When WSnTeSe3 (space group C2/m) is calculated with optB88-vdW, the formation energy is -0.22 eV per atom.
When TaIrCo2 (space group P4/mmm) is calculated with PBEsol, the formation energy is -0.40 eV per atom.
When ScVC2 (space group R-3m) is calculated with PET-OMat-S (machine-learned potential), the formation energy is -0.48 eV per atom.
We ran r2SCAN+D3(BJ) on ThTe2I2 (space group C2/m) and found that its formation energy is -1.33 eV per atom.
We ran PBEsol on Y2Hf2O7 (space group C2/m) and found that its formation energy is -3.51 eV per atom.
We ran r²SCAN on a 2D sheet of Ga2TeSe (remark: doubtful: it includes the strain energy of another functional's geometry) and found that its formation energy is -0.55 eV per atom.
We ran PET-OMAD-S (machine-learned potential) on 1T-TiSe2 (space group P-3m1) (remark: doubtful: it includes the strain energy of another functional's geometry) and found that its formation energy is -1.14 eV per atom.
We ran r2SCAN+D3(BJ) on HfTaTe4 (space group P2/m) and found that its formation energy is -0.66 eV per atom.
We ran PBEsol on Ag10NiPdSn4 (space group Fmm2) and found that its formation energy is -0.07 eV per atom.
We ran PBE on a 2D sheet of BiSb3Se2Te4 and found that its formation energy is -0.21 eV per atom.
We ran r2SCAN+D3(BJ) on As2Se3 (space group P2_1/c) (remark: doubtful: it includes the strain energy of another functional's geometry) and found that its formation energy is -0.11 eV per atom. Experimentally, As2Se3 (P21/c) has a formation enthalpy of -86.11 kJ/mol (powder, 298.15 K, fluorine combustion calorimetry).
When In4PAs3 (space group Cm) is calculated with PET-MAD-S 1.6 (machine-learned potential), the formation energy is -0.38 eV per atom.
When Cd12S10TeSe (space group P1) is calculated with PET-MAD-S 1.6 (machine-learned potential), the formation energy is -0.79 eV per atom.
We ran vdW-DF-cx on TiGeO4 (space group Cmmm) (remark: doubtful: it includes the strain energy of another functional's geometry) and found that its formation energy is -2.49 eV per atom.
When a 2D sheet of In5GaTe5Se is calculated with LAK (remark: doubtful: it includes the strain energy of another functional's geometry), the formation energy is -0.47 eV per atom.
We ran r²SCAN on B20 MnSi (space group P213) (remark: doubtful: it includes the strain energy of another functional's geometry) and found that its formation energy is -0.30 eV per atom. In experiments on MnSi (P213), the formation enthalpy is -14.48 kcal/mol (298 K).
We ran PBEsol on a sheet of In2TeSe and found that its formation energy is -0.36 eV per atom.
We ran PBEsol on HfGeW2O10 (space group Pmm2) and found that its formation energy is -2.19 eV per atom.
When Na3Y3Se2S4 (space group P-1) is calculated with SevenNet-0 (machine-learned potential), the formation energy is -1.81 eV per atom.
When Mg3Pt2Al (space group Fd-3m) is calculated with PBEsol, the formation energy is -0.79 eV per atom.
When a 2D sheet of NbMoS4 (space group Cm) (1 layer) is calculated with vdW-DF-C09 (remark: doubtful: it includes the strain energy of another functional's geometry), the formation energy is -1.13 eV per atom.
When Rb2SnBr2Cl4 (space group I4/mmm) is calculated with PBEsol, the formation energy is -1.48 eV per atom.
When Pd2Sb2TeSe (space group P2_1) is calculated with PBE (remark: doubtful: it includes the strain energy of another functional's geometry), the formation energy is -0.32 eV per atom.
We ran MACE-MPA-0 (machine-learned potential) on AlB5O (space group C2/m) and found that its formation energy is -0.55 eV per atom.
We ran r2SCAN+D3(BJ) on MgZn4O5 (space group R3m) (remark: doubtful: it includes the strain energy of another functional's geometry) and found that its formation energy is -1.90 eV per atom.
When Heusler MnNi2Sb (space group Fm-3m) is calculated with WC (remark: doubtful: it includes the strain energy of another functional's geometry), the formation energy is -0.09 eV per atom.
When SnGeCSi5 (space group Amm2) is calculated with r²SCAN (remark: doubtful: it includes the strain energy of another functional's geometry), the formation energy is 0.45 eV per atom.
When Al5In3Ga2As10 (space group Pm) is calculated with PET-OMAD-S+D3(BJ) (machine-learned potential), the formation energy is -0.26 eV per atom.
When δ-WN is calculated with PBE (remark: doubtful: it includes the strain energy of another functional's geometry), the formation energy is -0.10 eV per atom. Experiment gives WN (P-6m2) a formation enthalpy of -24.5 kJ/mol (δ, WC-type, 298 K).
We ran WC on In2GaAsP2 (space group Cc) (remark: doubtful: it includes the strain energy of another functional's geometry) and found that its formation energy is -0.25 eV per atom.
We ran PBEsol on rock-salt LuSe (space group Fm-3m) and found that its formation energy is -1.67 eV per atom.
We ran LDA on Mg2SnO2Se2 (space group Cm) and found that its formation energy is -1.49 eV per atom.